With PET-MAD-S 1.6 (machine-learned potential), we obtain for Pd2GeSi (Pmc21) an average volume per atom of 15.5 A^3/atom.
Calculations on ordered HgS0.5Te0.5 (P-4m2, #115) with GGA-PBEsol (remark: doubtful) yield an average volume per atom of 29.9 A^3/atom.
With GGA-PBEsol, we obtain for KYSn2O6 (Amm2) (started as Cm) a ΔE relative to Amm2 of 0.00 meV atom⁻¹.
Calculations on ordered In1.5Ga0.5O3 (R3, #146) with RPBE yield an electron band mass of 0.15 mₑ.
Calculations on TaWAl (P-6m2, #187) with rev-vdW-DF2 yield a Fermi-level density of states of 0.622 states/eV per atom and a mean Fermi speed of 4.818 10⁵ m/s.
With GGA-PBEsol, we obtain for 6R-CaGe2 an elastic constant C44 of 41.84 GPa, a ν_VRH of 0.241, a speed of sound (longitudinal, polycrystalline) of 4.691 km s⁻¹, a transverse acoustic velocity v_T in polycrystalline form of 2.740 km s⁻¹ and a Θ_D (elastic) of 318.6 K.
With GGA-PBEsol, we obtain for ordered Ba0.5Sr0.5ZrO3 (Cmmm, #65) a density of 5.868 g/cc, a mean nearest-neighbour distance of 2.213 Å, an a-axis lattice constant of 8.227 Å, a lattice parameter b of 8.277 Å, a lattice parameter c of 4.184 Å and a closest interatomic contact involving zirconium of 2.080 Å.
With GGA-PBEsol, we obtain for HfZrNbN3 (P-3m1, #164) (ε_biax = +1.5% in the (0001) plane) an ε_⊥ (normal to the (0001) plane) of -1.300 %.
Calculations on Sr2SnTiO6 (P4/mmm) with SevenNet-l3i5 (machine-learned potential) yield an average volume per atom of 13.1 A^3/atom.
With PBE+D3(BJ), we obtain for ordered AlSe0.75S0.25 (P3m1, #156) an average volume per atom of 23.7 A^3/atom.
With revTPSS, we obtain for CdZnSeO (I212121) (remark: doubtful: the gap is so narrow that the bands may be crossed or inverted) a calculated lowest direct bandgap of 0.290 eV.
Calculations on TiTaC2 (P4/mmm, #123) with GGA-PBE yield a density of 9.783 g/cc, a mean nearest-neighbour distance of 2.197 Å, an a-axis lattice constant of 3.125 Å, a lattice parameter c of 4.394 Å and a mean bond length between the Ti site and its 6 nearest neighbours of 2.206 Å.
Calculations on ordered Si0.5Sn0.5 (Cm, #8) (+1.5% strain along [010], no Poisson relaxation) with r²SCAN yield a mean nearest-neighbour distance of 2.503 Å, a smallest first-neighbour distance of tin of 2.607 Å and a maximum first-shell Sn–neighbour separation r_max of 2.830 Å.
With GGA-PBEsol, we obtain for a nanosheet of NiClI (remark: without LO-TO splitting) an ω_max(Γ) of 235 cm⁻¹.
Calculations on ordered CdSe0.5Te0.5 (P-4m2, #115) with HSE03 yield a calculated E_gap of 1.05 eV.
With PBEsol+D3, we obtain for ordered AlTe0.5Se0.25S0.25 (P3m1, #156) a hole effective mass (harmonic mean over directions) of 0.372 mₑ.
Calculations on β-Sn (ε_biax = +1% in the (110) plane) with GGA-PBEsol yield a mean density of states in a window of roughly ±0.2 eV centred on E_F of 0.481 states/eV per atom, a mean Fermi speed of 12.64 10⁵ m/s, an energy difference ΔE with respect to the unstrained lattice of 1.633 meV atom⁻¹ and an average in-plane stress (tensile positive) of 0.983 GPa.
With LDA, we obtain for B1 InN an average volume per atom of 12.4 A^3/atom. As measured, InN (P63mc) has a volume of 15.39 Å³/atom (diffraction).
Calculations on CoFe (P-6m2, #187) (ε_biax = -1% in the (0001) plane) with WC yield a mean density of states in a window of roughly ±0.2 eV centred on E_F of 1.599 states/eV per atom, a mean Fermi speed of 2.290 10⁵ m/s, a DOS spin polarization near E_F of -42.22 % and a largest on-site spin moment of 2.203 Bohr magnetons. Measurements on unstrained CoFe (Pm-3m) find an ordered moment of 2.9 μB (for Fe, ordered alloy, neutron diffraction and magnetometer).
Calculations on cubic KNbO3 (in the unit cell of RbNbO3) with HSE yield a calculated E_gap of 2.58 eV.
With HSE, we obtain for ordered ScIn0.5Al0.5O3 (P-6m2, #187) a calculated lowest direct bandgap of 4.301 eV.
With GGA-PBEsol, we obtain for PbSi5 (P3m1, #156) (uniaxial strain ε = +2.4% along [0001]) an a-axis lattice constant of 3.964 Å, a lattice parameter c of 10.12 Å, a density of 4.191 g/cc, a mean nearest-neighbour distance of 2.412 Å, a smallest first-neighbour distance of silicon of 2.356 Å and a maximum first-shell Si–neighbour separation r_max of 2.690 Å.
Calculations on Si7C (P-43m, #215) (ε_biax = +0.8% in the (111) plane) with GGA-PBEsol yield an average volume per atom of 17.4 A^3/atom.
Calculations on GaScO3 (R-3) (+1.5% uniaxial strain along [11-20]) with PET-OMat-S (machine-learned potential) yield an energy difference ΔE with respect to the unstrained lattice of 1.586 meV atom⁻¹ and a tension-positive uniaxial stress of 3.146 GPa.
With GGA-PBE, we obtain for TbNi4B4 (P42/n, #86) a formation energy of -0.41 eV/atom.
Calculations on AuSe (P63mc, #186) with r2SCAN+rVV10 (remark: doubtful: it includes the strain energy of another functional's geometry) yield an E − E(C2/m, form 1) of 255.8 meV atom⁻¹.
Calculations on Pb2FeNbO6 (P4/mmm) with PBE+U yield a magnetic moment of 0.50 μ_B/atom.
Calculations on IrPt4Al7 (P2/m, #10) (at p = 16 GPa) with GGA-PBE yield an average volume per atom of 15.8 A^3/atom.
With AM05, we obtain for C15 YAl2 (remark: doubtful: it includes the strain energy of another functional's geometry) a formation energy of -0.55 eV/atom. Measurements on YAl2 (Fd-3m) find a formation enthalpy of -151 kJ/mol (298 K).
Calculations on PtMn (P4/mmm, #123) with LDA (remark: not the ground state; doubtful: it relaxed to a cell whose proportions differ from the given one's by over 8%) yield an average volume per atom of 12.8 A^3/atom. Measurements on PtMn (P4/mmm) find a volume of 14.66 Å³/atom (diffraction).
Calculations on WMoCu5Ir (Amm2) with LDA yield a calculated E_gap of 0.00 eV.
With GGA-PBEsol, we obtain for RbCuScN2 (P-4m2, #115) (uniaxial strain ε = +3% along [100]) a mean density of states in a window of roughly ±0.2 eV centred on E_F of 0.656 states/eV per atom, a largest on-site spin moment of 0.000 Bohr magnetons, an energy difference ΔE with respect to the unstrained lattice of 2.866 meV atom⁻¹ and a tension-positive uniaxial stress of 1.935 GPa.